Simulation summary

formula  space group  system  functional  remark  result  observed
CoMgMn2  F-43m  -  GGA-PBEsol  not the ground state  crystal density 6.166 g cm⁻³; mean NN distance 2.566 angstrom; lattice parameter a 5.925 angstrom; mean distance between the magnesium site and the 8 closest atoms 2.566 angstrom  -
Ni2Au  P-3m1  -  PET-OMat-S (machine-learned potential)  -  minimum optical phonon frequency ω_min at the Γ point (imaginary modes negative) 78.16 cm-1  -
Al2Cd2S2Se3  P-3m1  -  r2SCAN+D3(BJ)  -  me* 0.32 m_e  -
Bi6O8Te  R-3  -  r²SCAN  -  ΔHf -1.17 eV atom⁻¹  -
C14H12O8S4  P-1  +1.2% uniaxial strain parallel to [100]  HSE06+D3(BJ)  -  calculated smallest direct gap 1.639 eV; hole effective mass (harmonic mean over directions) 2.164 m_e  -
B2CaS6Y  R-3  at a pressure of 0.5 GPa  CHGNet 0.3.0 (machine-learned potential)  -  cell volume per atom 22.5 A^3/atom  -
F6TiY  Fm-3m  -0.5% isotropic strain within the (110) plane  WC  -  total magnetic moment per atom 0.12 μ_B/atom  -
Y2Rh6Al3B  P-6m2  -  GGA-PBEsol  -  mean density of states in a window of roughly ±0.4 eV centred on EF 0.435 states/eV per atom  -
CuPd2Zr  I4/mmm  -1.5% isotropic strain within the (110) plane  MS1  -  mean density of states in a window of roughly ±0.2 eV centred on EF 0.376 states/eV per atom; Fermi-surface average of vF 5.321 10⁵ m/s  -
Au3Bi2KRb2  R-3m  -  GGA-PBEsol  -  cell volume per atom 32.2 A^3/atom  -
cubic scandium trifluoride  -  -3% strain along the [110] axis, no transverse cell relaxation  GW (G0W0@LDA)  -  calculated smallest direct gap 11.83 eV  -
CuPt7  Fm-3m  +2% uniaxial strain parallel to [111]  GFN1-xTB (tight binding)  -  cell volume per atom 16.8 A^3/atom  unstrained CuPt7 (Fm-3m): volume 14.77 Å³/atom (diffraction)
CdF4Pb  P4/mmm  at a pressure of 10 GPa  r²SCAN  -  me* 0.46 m_e  -
Co2MnNi6  C2/m  -  r²SCAN  -  mean density of states in a window of roughly ±0.2 eV centred on EF 0.847 states/eV per atom; spin polarisation in the vicinity of the Fermi level -68.10 %; largest on-site spin moment 3.512 Bohr magnetons  -
HfNi7  P-6m2  -  PBEsol+DMFT  -  largest persistent d-electron local moment in the paramagnet 0.280 Bohr magnetons; largest instantaneous d-shell magnetic moment 1.048 Bohr magnetons; quasiparticle mass enhancement factor m*/mb 1.796  -
Co3FePt  P21/m  +0.75% isotropic strain within the (001) plane  r²SCAN  -  total magnetic moment per atom 1.75 μ_B/atom  -
F5InMg  Immm  -  GGA-PBEsol  -  calculated smallest direct gap 4.187 eV  -
LaNaO6Zr2  Pmn21  -  N12  doubtful  hole effective mass (harmonic mean over directions) 2.752 m_e  -
Cu2PbS4Zn  P-42m  -  PET-OMAD-S (machine-learned potential)  -  minimum optical phonon frequency ω_min at the Γ point (imaginary modes negative) 70.46 cm-1  -
tetragonal strontium hafnate  I4/mcm  +1.5% strain along the [110] axis, no transverse cell relaxation  HSE  -  calculated smallest direct gap 5.607 eV; strain energy Es 2.672 meV per atom; tension-positive uniaxial stress 4.463 GPa  SrHfO3 (Pnma): band gap 6.1 eV (film, spectroscopic ellipsometry)
C4SiTaTi2  P3m1  -1.5% isotropic strain within the (10-10) plane  HSE  -  mean density of states in a window of roughly ±0.2 eV centred on EF 0.193 states/eV per atom; strain energy Es 6.000 meV per atom; average in-plane normal stress (+ tensile, − compressive) -5.166 GPa  -
CuIn2SbSe2  I-4m2  -  MACE-MPA-0 (machine-learned potential)  without LO-TO splitting  highest phonon wavenumber at q = 0 (without LO–TO splitting) 188 cm-1  -
Ba2HfNbO6  Fm-3m  -  MS2  -  calculated bandgap energy 0.00 eV  -
xenon  P63/mmc  at a pressure of 6 GPa  TM  -  calculated smallest direct gap 6.852 eV  Xe (Fm-3m) at ambient pressure: band gap 9.3 eV (exciton series limit in absorption and reflection)
AlCa2NbO6  Fm-3m  -  r²SCAN  -  VRH shear modulus G 115.5 GPa; Hill-averaged Young's modulus 288.5 GPa; C11 348.6 GPa; C12 113.4 GPa; C44 114.1 GPa  -
Ag2MgSnTe4  Aem2  -  GGA-PBEsol  -  energy difference ΔE with respect to the I-4 ordered configuration 4.665 meV per atom  -
Ni2SnU  Fm-3m  -  HSE  -  calculated bandgap energy 0.00 eV  -
AgCaLaS2Se  Cmcm  -  AM05  -  hole effective mass (harmonic mean over directions) 0.905 m_e  -
MoSe6W2  P-6m2  -  GW (G0W0@HSE06)  -  calculated smallest direct gap 2.079 eV  -
CoIn2Ir  P4/mmm  -  TASK  -  mean density of states in a window of roughly ±0.2 eV centred on EF 0.349 states/eV per atom; Fermi-surface average of vF 5.441 10⁵ m/s; spin polarisation in the vicinity of the Fermi level -23.35 %; largest on-site spin moment 1.260 Bohr magnetons  -
NiGaF6  R-3  no spin  OFR2  doubtful: the cells may be in different spin or electronic states, so their differences needn't come from the stated change  calculated bandgap energy 0.00 eV  -
HfO4Sn  P4/nmm  -  r²SCAN  -  calculated smallest direct gap 1.923 eV  -